vdW-DF2 predicts that Cd-site In in Al2CdS4 [#141] (site fraction 1/4) has a calculated largest E_g near the Fermi energy of 2.061 eV and a calculated energy gap between occupied and unoccupied states of 0.000 eV. Experiment gives undoped Al2CdS4 (tetragonal, I-4) a band gap of 4.2 eV (approximate).
PBEsol gives a neutral Te vacancy in K4SnTe4 [P-43m] (36-atom cell) a calculated largest E_g near the Fermi energy of 0.516 eV and a calculated energy gap between occupied and unoccupied states of 0.516 eV.
TASK predicts that BrHSr [#129] has a calculated largest E_g near the Fermi energy of 5.553 eV and a calculated energy gap between occupied and unoccupied states of 5.553 eV.
r2SCAN0 gives SSeSn [#156] a calculated largest E_g near the Fermi energy of 2.206 eV and a calculated energy gap between occupied and unoccupied states of 2.206 eV. Measurements on SSeSn (alloy, P-3m1) find a band gap of 1.59 eV (nanostructure, diffuse reflectance).
HSEsol predicts that a neutral C-site vacancy (2-fold site) in rhombohedral B4C [#166] (60-atom supercell) has a calculated largest E_g near the Fermi energy of 1.033 eV and a calculated energy gap between occupied and unoccupied states of 1.033 eV. In the lab, undoped B4C (R-3m) shows a band gap of 2.09 eV (boron carbide, exact stoichiometry not stated; later revised value).
PBE+D3(BJ) gives P-site C in CaCd2P2 [#164] (site fraction 1/12) a calculated largest E_g near the Fermi energy of 0.893 eV and a calculated energy gap between occupied and unoccupied states of 0.000 eV. Measurements on undoped CaCd2P2 (P-3m1) find a band gap of 1.58 eV (powder, photoluminescence).
r2SCAN gives a neutral Mg-site vacancy (site 3 of 4) in MgS [#186] (64-atom supercell) a calculated largest E_g near the Fermi energy of 2.976 eV and a calculated energy gap between occupied and unoccupied states of 0.438 eV.
HSE06@PBE predicts that neutral interstitial H in BaF6GaLi [#149] (27-atom supercell) has a calculated largest E_g near the Fermi energy of 5.026 eV, a calculated energy gap between occupied and unoccupied states of 5.026 eV, a total spin magnetic moment of the cell of 1 Bohr magnetons and a max. atomic spin moment m_s of 0.262 Bohr magnetons.
HSE06@PBE predicts that neutral Y on the Al site in AlO3Y [#155] (40-atom supercell) has a calculated largest E_g near the Fermi energy of 6.135 eV and a calculated energy gap between occupied and unoccupied states of 6.135 eV.
LDA gives a neutral S-on-Mo antisite (site 3 of 3) in WMo3S8 [Pmm2] (24-atom cell) a calculated largest E_g near the Fermi energy of 0.259 eV and a calculated energy gap between occupied and unoccupied states of 0.000 eV.
HSE06@PBE gives Bi2Mg2Sr [#164] a calculated largest E_g near the Fermi energy of 1.121 eV and a calculated energy gap between occupied and unoccupied states of 1.121 eV.
HSE06@PBE predicts that P substituting for O (site 2 of 3) in thortveitite-type Mg2As2O7 [C2/m] (7.14% P) (remark: doubtful) has a calculated largest E_g near the Fermi energy of 1.243 eV.